{"compound": "GaBP2", "space_group": "P3m1", "system": "biaxially strained by +1% in the (0001) plane, cell otherwise fixed", "method": "PBEsol", "energy relative to the unstrained structure [meV/atom]": 2.542, "direction-averaged in-plane stress σip (positive for tension) [GPa]": 2.562}
{"compound": "Sn2Pb6Se5Te3", "space_group": "Pm", "method": "LDA", "remark": "doubtful: the gap is so narrow that the bands may be inverted", "reciprocal of the direction-averaged inverse hole effective mass [m0]": 0.104}
{"compound": "SnWO5", "space_group": "Pmn21", "method": "PBE", "me* [m0]": 0.73}
{"compound": "ordered Cd0.5Zn0.5Te", "space_group": "P-4m2", "system": "biaxially strained by -1.2% in the (110) plane", "method": "PBEsol", "reciprocal of the direction-averaged inverse hole effective mass [m0]": 0.156, "energy relative to the unstrained structure [meV/atom]": 1.482, "direction-averaged in-plane stress σip (positive for tension) [GPa]": -0.646}
{"compound": "ZnIn2S4", "space_group": "Fd-3m", "system": "uniaxially strained by -1.6% along [111]", "lab value": "unstrained ZnIn2S4 (Fd-3m): volume = 21.21 Å³/atom (diffraction)", "method": "PET-OMAD-S (machine-learned potential)", "volume [Å3/atom]": 21.0}
{"compound": "ordered Ga0.75Al0.25As0.25Sb0.75", "space_group": "R3m", "system": "biaxially strained by +3% in the (0001) plane", "method": "PBEsol", "energy relative to the unstrained structure [meV/atom]": 17.52, "direction-averaged in-plane stress σip (positive for tension) [GPa]": 3.349}
{"compound": "GaAl2PAs2", "space_group": "P3m1", "system": "biaxially strained by -2.4% in the (0001) plane", "method": "PBEsol", "a [angstrom]": 3.866, "lattice parameter c [angstrom]": 9.833, "crystal density [g/cm^3]": 3.973, "mean nearest-neighbour distance [angstrom]": 2.382, "shortest center-to-vertex distance in the P coordination polyhedron [angstrom]": 2.357, "maximum first-shell bond length around phosphorus [angstrom]": 2.365}
{"compound": "ZrS2", "space_group": "P42/nmc", "lab value": "ZrS2 (phase not stated): band gap = 1.7 eV (bulk)", "method": "HSE06@PBE", "computed band gap Eg [eV]": 1.91}
{"compound": "W3GeSi5", "space_group": "Cm", "system": "uniaxially strained by -1.5% along [010]", "method": "PBEsol", "energy relative to the unstrained structure [meV/atom]": 4.544, "tension-positive uniaxial stress [GPa]": -7.157}
{"compound": "Sn3ZnO4", "system": "sheet", "method": "PBEsol", "remark": "doubtful", "electron affinity (EA) [eV]": 2.84}
{"compound": "BiSb", "space_group": "R3m", "system": "uniaxially strained by +1.5% along [0001]", "method": "MACE-MPA-0 (machine-learned potential)", "remark": "doubtful: it relaxed to a cell whose proportions differ from the given one's by over 8%", "volume [Å3/atom]": 35.0}
{"compound": "epsilon1-Cu3Ge", "space_group": "Pmmn", "method": "PET-OMat-S (machine-learned potential)", "volume [Å3/atom]": 12.7}